At the r2SCAN meta-GGA level, N2TaTi (P-3m1) shows a density of states N(E) averaged over approximately EF ± 0.2 eV of 0.548 states/eV per atom, an average electron speed at the Fermi level of 3.500 10⁵ m/s, a directionally averaged bare plasma frequency of 4.872 eV, an intraband plasma frequency ωp (E ∥ ab) of 5.381 eV, an intraband plasma frequency ωp (E ∥ c) of 3.645 eV and a direction-averaged ρλ of 9.558 10⁻¹⁶ Ω m².
According to HSE06 hybrid DFT, B1 CaSe (+2% axial strain in the [001] direction) has a calculated energy band gap of 2.98 eV. Experiment gives unstrained CaSe (NaCl type, Fm-3m) a band gap of 3.85 eV (single crystal, 2 K, indirect, X conduction band to Gamma valence band).
According to DFT (PBE), InBP2 (R-3m) has a min. optical phonon freq. at Γ (imag. as negative) of -27.34 cm-1.
According to r2SCAN meta-GGA, CdO (Fm-3m) (under 2 GPa) has a volume of 12.9 Å³/atom. When CdO (Fm-3m) at ambient pressure is measured, the volume is 12.95 Å³/atom (diffraction).